DFT results

With revPBE, we obtain for orthorhombic ordered Cd₀.₅Zn₀.₅Se₀.₇₅Te₀.₂₅ [Pmm2] (remark: doubtful) a hole mass (harmonic mean over directions) of 0.192 m_e.
Experimentally, KIO3 (P1) has an optical gap of 4.02 eV (single crystal, 298 K, optical absorption edge). With HSE06@PBE, we obtain for rhombohedral KIO₃ [R3m] (initial structure: R3m) a calculated smallest direct gap of 3.494 eV.
With PET-OMat-S (machine-learned potential), we obtain for monoclinic ZnAg₂C₄N₄S₄ [C2/c] (+0.75% [100] uniaxial strain) an energy relative to the unstrained cell of 0.076 meV/atom and a uniaxial stress, positive in tension of 0.175 GPa.
Calculations on Sr2ZrRuO6 [I4/m] (+1% uniaxial strain along [100]) with DFT (PBE) yield a lattice constant c of 8.152 Å, a density of 5.780 g/cm³, a mean distance to the nearest neighbour of 2.137 Å, a shortest distance from Zr to its first shell of neighbours of 2.078 Å, a longest distance from Zr to its first shell of neighbours of 2.092 Å and a mean transverse strain of -0.285 %.
With SevenNet-0 (machine-learned potential), we obtain for MgMnO2 [P3m1] (remark: without LO-TO splitting) a highest zone-center phonon frequency of 542 cm-1.
With DFT (PBEsol), we obtain for tetragonal SnPb₃SeTe₃ [P4/mmm] (-0.5% [110] uniaxial strain) a calculated band gap of 0.00 eV.
With SevenNet-0 (machine-learned potential), we obtain for tetragonal ordered In₀.₈Ga₀.₂As₀.₄P₀.₆ [I-4m2] (remark: without LO-TO splitting) a highest zone-center phonon frequency of 305 cm-1.
With PET-OMat-S (machine-learned potential), we obtain for cubic PbFeRu₂ [Fm-3m] a shear modulus (Hill average) of 63.95 GPa, a Young's modulus (Hill average) of 172.4 GPa, an elastic constant C11 of 253.1 GPa, an elastic constant C12 of 157.2 GPa, an elastic constant C44 of 77.57 GPa and a Poisson's ratio (Hill average) of 0.348.
In the lab, V2S5 (phase not stated) shows a density of 3 g/cm³ (288 to 298 K). Calculations on orthorhombic V₂S₅ [Cmmm] with DFT (PBE) yield a lattice constant a of 4.616 Å, a lattice constant b of 14.77 Å, a lattice constant c of 4.513 Å, a density of 2.831 g/cm³, a mean distance to the nearest neighbour of 2.269 Å and a shortest distance from S to its first shell of neighbours of 2.210 Å.
With DFT (PBE), we obtain for orthorhombic NiRb₂Te₂ [Immm] (+2% [010] uniaxial strain) an energy relative to the unstrained cell of 1.167 meV/atom and a uniaxial stress, positive in tension of 0.536 GPa.
In the lab, Ni3Te2 (P21/m) shows a volume of 17.41 Å³/atom (diffraction). Calculations on Ni3Te2 [P21/m] with PET-MAD-S 1.6 (machine-learned potential) yield a volume of 17.2 Å³/atom.
Calculations on wurtzite BeS [P63mc] (at 5 GPa) with DFT (PBE) yield a volume of 13.8 Å³/atom.
With DFT (PBE), we obtain for BaSrLaRuO6 [R3] (-3% biaxial strain in the (0001) plane) a strain normal to the (0001) plane of 6.412 %.
With DFT (PBE), we obtain for tetragonal ordered Zr₀.₅Ti₀.₅Cu [P4mm] a net magnetic moment of 0.23 μB/atom.
Calculations on trigonal ordered Mg₀.₂₅Cd₀.₅Zn₀.₂₅O [P3m1] (-2.4% (10-10) biaxial strain) with SevenNet-l3i5 (machine-learned potential) yield a volume of 14.4 Å³/atom.
Calculations on monoclinic Ga₃In₃As₅Sb [Cm] (+0.75% [010] uniaxial strain) with DFT-LDA yield an energy relative to the unstrained cell of 0.419 meV/atom and a uniaxial stress, positive in tension of 0.667 GPa.
With GW (G0W0@PBE), we obtain for trigonal InScYN₃ [P3m1] a calculated band gap of 1.97 eV.
Calculations on trigonal Zr₂NbO₆ [P-3m1] (+1.2% (0001) biaxial strain) with r2SCAN meta-GGA yield a volume of 10.8 Å³/atom.
Calculations on monoclinic V₄NiPt₂Co [Pm] with revPBE (remark: doubtful: it includes the strain energy of another functional's geometry) yield a formation energy of -0.28 eV/atom.
With DFT (PBEsol), we obtain for Ba3HfTi2O9 [P-3m1] a volume of 13.1 Å³/atom.
With DFT (PBE), we obtain for orthorhombic ZrPb₂GeO₆ [Amm2] (-2.4% (100) biaxial strain) an energy relative to the unstrained cell of 4.897 meV/atom and a mean in-plane stress, positive in tension of -2.476 GPa.
With MACE-MPA-0 (machine-learned potential), we obtain for monoclinic Ti₂SiO₆ [C2] (-2% [001] uniaxial strain) a volume of 17.0 Å³/atom.
Calculations on Pb2SSe [P4/mmm] (+2% uniaxial strain along [001], other dimensions held) with DFT (PBEsol) (remark: without LO-TO splitting) yield a highest zone-center phonon frequency of 88 cm-1.
With vdW-DF, we obtain for Ge2Ga2Te5 [Cm] a volume of 32.3 Å³/atom.